Calculated properties

Task: estimate the HSE06 hybrid DFT result for Y4N2STe2 (#12).
Answer: volume 24.1 Å³ per atom

Task: estimate the PET-MAD-S 1.6 (machine-learned potential) result for Sr3AgIn (#63).
Answer: volume 36.7 Å³ per atom

Task: estimate the SevenNet-0 (machine-learned potential) result for RbAgI2 (I-4m2).
Answer: volume 41.0 Å³ per atom

Q: What does rev-vdW-DF2 give for Al3BAs2P2 (#8)?
A: The volume is 19.5 Å³ per atom.

Task: estimate the DFT (PBEsol) result for TiIrPt (#194).
Answer: volume 14.7 Å³ per atom

Task: estimate the HSE06 hybrid DFT result for PbGa2O4 (Fd-3m).
Answer: volume 12.7 Å³ per atom
In experiments on PbGa2O4 (P1), the volume is 15.07 Å³/atom (diffraction).

Task: estimate the r2SCAN meta-GGA result for Zr4CoGa (#124).
Answer: volume 19.5 Å³ per atom

Task: estimate the r2SCAN meta-GGA result for Ba2CaNBi (P4/mmm).
Answer: volume 30.8 Å³ per atom

Task: estimate the HSE06 hybrid DFT result for RaSr2Cd6As6 (#162).
Answer: volume 27.0 Å³ per atom

Task: estimate the PET-OMat-S (machine-learned potential) result for Mn3Fe5 (R-3m) (remark: not the ground state).
Answer: volume 10.9 Å³ per atom

Q: What does HSE06 hybrid DFT give for Mg3HfZr2Ni3 (#38)?
A: The volume is 17.1 Å³ per atom.

Q: What does HISS+SOC give for BaNiPdP4 (#119)?
A: The volume is 18.4 Å³ per atom.

Q: What does HSE06 hybrid DFT give for KInP (#2)?
A: The volume is 29.2 Å³ per atom.

Task: estimate the r2SCAN meta-GGA result for NbV3O8 (#12).
Answer: volume 12.5 Å³ per atom

Q: What does HSE06 hybrid DFT give for NaAgN2O4 (#43) (remark: doubtful: it relaxed to a cell whose proportions differ from the given one's by over 8%)?
A: The volume is 14.9 Å³ per atom.
Measurements on it find a volume of 14.39 Å³/atom (diffraction).

Q: What does SG4 give for B2 Mo0.5W0.5?
A: The volume is 15.6 Å³ per atom.